Computed values

formula  space group  system  expt.  theory  result
ordered Mg0.5Zn0.5O  P3m1, #156  under biaxial strain of -2% in the (0001) plane  -  PET-OMat-S (machine-learned potential)  energy relative to the unstrained cell 6.372 meV/atom; mean in-plane stress, positive in tension -4.219 GPa
CsCl-type RuGa  -  at a pressure of 6 GPa  RuGa (Pm-3m) at ambient pressure: volume 13.64 Å³/atom (diffraction)  r2SCAN  volume 13.1 Å³ per atom